Computed values

NaCrSe$_{2}$ [R$\bar{3}$m, #166], +1% biaxial strain in the (0001) plane by PBE+U -> magnetic moment per atom 0.75 μB per atom; vs lab value: unstrained NaCrSe2 (R-3m): saturation moment per atom = 0.75 μB (single crystal, in a saturating field, 2 K, SQUID magnetometry)
CsNiCrF6 [Imma] by PBE+U -> cell parameter a 7.376 Å, b-axis lattice constant 7.418 Å, cell length c 10.49 Å
Al6Sb5As [Pm], +3% uniaxial strain along [100] by PBEsol -> calculated min. direct gap 0.530 eV
ordered In$_{0.5}$Al$_{0.5}$N [Cm, #8], +0.8% biaxial strain in the (001) plane by PBEsol (remark: without LO-TO splitting) -> ω$_{max}$(Γ) 747 1/cm
MoAl$_{2}$ [Fm$\bar{3}$m, #225] by EAM (force field) -> mean atomic volume 21.2 A^3/atom
anatase TiO2 [I41/amd] by RPBE -> mean atomic volume 11.9 A^3/atom; vs lab value: volume = 11.36 Å³/atom (diffraction)
SnGe2Si3N8 [Pm], -2% uniaxial strain along [001] by PBE+D3(BJ) -> mean atomic volume 11.9 A^3/atom
ZrAg [P4/nmm, #129], on the lattice of TiAg by LDA (remark: doubtful) -> density of states within about 0.2 eV of the Fermi energy 0.595 states/eV per atom, average electron speed at the Fermi level 4.005 10⁵ m/s
PdMg$_{2}$Zn [P4/mmm, #123] by r2SCAN -> density of states within about 0.2 eV of the Fermi energy 0.274 states/eV per atom, average electron speed at the Fermi level 11.14 10⁵ m/s
P-gold monobromide by PET-MAD-S 1.6+D3(BJ) (machine-learned potential) -> mean atomic volume 27.4 A^3/atom; vs lab value: volume = 28.02 Å³/atom (diffraction)
BiTaTe$_{2}$Se$_{2}$ [P3m1, #156] by PBE+D3(BJ) -> density of states within about 0.2 eV of the Fermi energy 0.727 states/eV per atom
Ba$_{2}$OBr$_{2}$ [Ibam, #72] by vdW-DF-cx -> heat of formation -2.86 eV atom⁻¹